First-principles data

With DFT (LDA), we obtain for zirconium carbide (Zr3C) [#167] (remark: doubtful: it includes the strain energy of another functional's geometry) an E_form of -0.4 eV per atom.
Calculations on the Ba-Li-La compound BaLi4La [#216] with DFT-PBEsol yield a V/N of 29 Å³/atom.
Calculations on Au2AgInSn4 [Pmn21] (at 0.5 GPa) with DFT-r2SCAN yield a cell length a of 4.514 angstrom, a length of lattice vector b of 11.20 angstrom, a c lattice constant of 7.693 angstrom, a D_calc of 9.325 g/cm3, a ⟨d_NN⟩ of 2.819 angstrom and an average of the 8 shortest interatomic distances from the Ag site of 2.913 angstrom.
Calculations on titanium molybdenum nitride (TiMoN) [#109] (+1.6% equibiaxial strain in (001)) with MS2 yield a calculated electronic band gap of 0.0 eV.
With DFT-PBE, we obtain for Ca2RhNiIn2 [P21/m] a maximum atom-resolved spin moment of 0.000 Bohr magnetons.
With DFT (LDA), we obtain for scandium indium nitride (ScInN2) [#166] ((0001)-plane biaxial strain: -3.6%, cell clamped out of plane) a wavenumber of the lowest-lying optical phonon at the Brillouin zone centre (negative if imaginary) of 161.1 1/cm.
With rigid-ion Morse (force field), we obtain for theta-aluminum oxide (-3% equibiaxial strain in (001)) a V/N of 9 Å³/atom. Experiment gives unstrained Al2O3 (C2/m) a volume of 9.37 Å³/atom (diffraction).
Calculations on rhombohedral potassium iodate [#160] (relaxed from R3) with HSE06@PBE yield a calculated electronic band gap of 3.5 eV. Experimentally, KIO3 (P1) has an optical gap of 4.02 eV (single crystal, 298 K, optical absorption edge).
With AM05, we obtain for Al2 B3 Ga1 N6 [#156] a V/N of 8 Å³/atom.
Calculations on In2 P1 Te1 [#74] with MACE-MPA-0 (machine-learned potential) yield a wavenumber of the lowest-lying optical phonon at the Brillouin zone centre (negative if imaginary) of 34.66 1/cm.
Calculations on Ga2 Se1 Te3 Tl2 [#42] with DFT-PBE yield a calculated min. direct gap of 0.294 eV.
With PET-OMat-S (machine-learned potential), we obtain for LiInPI [R3m] a V/N of 27 Å³/atom.